MACE-MPA-0 (machine-learned potential) gives tetragonal Ta3HfSe8 (I-42m, tetragonal) (remark: without LO-TO splitting) a top zone-centre optical mode of 213 cm^-1.
GFN1-xTB (tight binding) predicts that trigonal ordered Ge0.875Sn0.125 (P3m1, trigonal) (remark: without LO-TO splitting) has a top zone-centre optical mode of 242 cm^-1. Measurements on Ge0.875Sn0.125 (alloy, diamond cubic, biaxially strained, Fd-3m) find a highest zone-centre phonon of 291.1 cm⁻¹ (film, 300 K, Raman spectroscopy).
DFT-PBE gives CdZnSeTe (Pmm2) (-1.6% biaxial strain in the (100) plane) (remark: without LO-TO splitting) a top zone-centre optical mode of 180 cm^-1.
PET-MAD-S 1.6 (machine-learned potential) gives orthorhombic HfSi2 (Fddd, orthorhombic) (lattice parameters set to VSi2 values) (remark: without LO-TO splitting) a top zone-centre optical mode of 518 cm^-1.
WC predicts that FePt (Pm-3m) (remark: not the ground state; without LO-TO splitting) has a top zone-centre optical mode of 167 cm^-1.
DFT (r2SCAN) predicts that cubic In4Sb3N (P-43m, cubic) (remark: without LO-TO splitting) has a top zone-centre optical mode of 395 cm^-1.
PET-OMat-S+D3(BJ) (machine-learned potential) predicts that rhombohedral ordered AlAs0.25Sb0.75 (R3m, rhombohedral) (ε_biax = +3% in the (0001) plane) (remark: without LO-TO splitting) has a top zone-centre optical mode of 352 cm^-1.
SevenNet-l3i5 (machine-learned potential) gives cubic GaRuFe2 (Fm-3m, cubic) (remark: without LO-TO splitting) a top zone-centre optical mode of 164 cm^-1.
PET-MAD-S 1.6 (machine-learned potential) predicts that monoclinic AlYN2 (C2/m, monoclinic) (remark: without LO-TO splitting) has a top zone-centre optical mode of 735 cm^-1.
MACE-MPA-0 (machine-learned potential) predicts that Y2OTe2 (P-6m2) (remark: without LO-TO splitting) has a top zone-centre optical mode of 278 cm^-1.
PET-OMat-S (machine-learned potential) gives A15 V3Si (remark: without LO-TO splitting) a top zone-centre optical mode of 337 cm^-1.
PET-OMat-S (machine-learned potential) gives rhombohedral ordered InP0.5As0.5 (R-3m, rhombohedral) (remark: without LO-TO splitting) a top zone-centre optical mode of 180 cm^-1.
DFT (LDA) gives Na3OCl (Pm-3m) (+2% biaxial strain in the (001) plane) (remark: without LO-TO splitting) a top zone-centre optical mode of 467 cm^-1.
DFT-PBEsol gives PbSiGe2 (Pmm2) (remark: without LO-TO splitting) a top zone-centre optical mode of 339 cm^-1.
MACE-MPA-0 (machine-learned potential) gives Ba2IrO4 (I4/mmm) (remark: without LO-TO splitting) a top zone-centre optical mode of 487 cm^-1.
MACE-MPA-0 (machine-learned potential) gives orthorhombic NbLaSr2O6 (Amm2, orthorhombic) (remark: without LO-TO splitting) a top zone-centre optical mode of 797 cm^-1.
DFT (r2SCAN) gives HfSi7C8 (Pm) (remark: without LO-TO splitting) a top zone-centre optical mode of 901 cm^-1.
DFT (r2SCAN) gives rhombohedral Ti2BiNaO6 (R3, rhombohedral) (+1.6% [0001] uniaxial strain, lateral dimensions fixed) (remark: without LO-TO splitting) a top zone-centre optical mode of 810 cm^-1.
PET-OMAD-S (machine-learned potential) gives a sheet of ScAsSe2Te (lattice parameters set to ScSbSe2Te values) (remark: without LO-TO splitting) a top zone-centre optical mode of 251 cm^-1.
DFT-PBE predicts that trigonal AgLaOS (P3m1, trigonal) (remark: without LO-TO splitting) has a top zone-centre optical mode of 265 cm^-1.
DFT-PBE predicts that trigonal ordered CuGa0.5Al0.5O2 (P-3m1, trigonal) (ε_biax = +1% in the (0001) plane) (remark: without LO-TO splitting) has a top zone-centre optical mode of 741 cm^-1.
DFT (LDA) gives α-GeTe (remark: without LO-TO splitting) a top zone-centre optical mode of 125 cm^-1. In the lab, it shows a highest zone-centre phonon of 140 cm⁻¹ (rhombohedral, A1 mode, Raman).
PET-MAD-S 1.6 (machine-learned potential) gives orthorhombic VWC2 (Pmm2, orthorhombic) (remark: without LO-TO splitting) a top zone-centre optical mode of 619 cm^-1.
DFT-PBE predicts that orthorhombic ordered Sn1.5Ge0.5Pb (Imm2, orthorhombic) (remark: without LO-TO splitting) has a top zone-centre optical mode of 180 cm^-1.
PBEsol+D3(BJ) predicts that Cu2O (Pn-3m) (+2.4% biaxial strain in the (110) plane) (remark: without LO-TO splitting) has a top zone-centre optical mode of 696 cm^-1. Measurements on unstrained Cu2O (cuprite, Pn-3m) find a highest zone-centre phonon of 605 cm⁻¹ (single crystal, infrared reflectance with Kramers-Kronig transformation).
DFT-PBE gives tetragonal AlAsO4 (I-4, tetragonal) (remark: without LO-TO splitting) a top zone-centre optical mode of 933 cm^-1.
DFT-PBE predicts that trigonal HgPbS2 (P3m1, trigonal) (remark: without LO-TO splitting) has a top zone-centre optical mode of 247 cm^-1.
SevenNet-0 (machine-learned potential) predicts that monoclinic ordered AlP0.25As0.75 (Cm, monoclinic) (remark: without LO-TO splitting) has a top zone-centre optical mode of 384 cm^-1.
PET-OMAD-S (machine-learned potential) predicts that hexagonal K2Be2AsBi (P-6m2, hexagonal) (remark: without LO-TO splitting) has a top zone-centre optical mode of 549 cm^-1.
PW91 predicts that cubic PbRbBr3 (Pm-3m, cubic) (under 2 GPa) (remark: without LO-TO splitting) has a top zone-centre optical mode of 136 cm^-1.
Stillinger-Weber (force field) gives rhombohedral ordered Cd0.5Zn0.5S (R3m, rhombohedral) (-1.5% biaxial strain parallel to (10-10), zero out-of-plane strain) (remark: without LO-TO splitting) a top zone-centre optical mode of 470 cm^-1.
PET-OMat-S (machine-learned potential) predicts that a sheet of H2CdO2 (strained -1% along both in-plane axes) (remark: without LO-TO splitting) has a top zone-centre optical mode of 3794 cm^-1.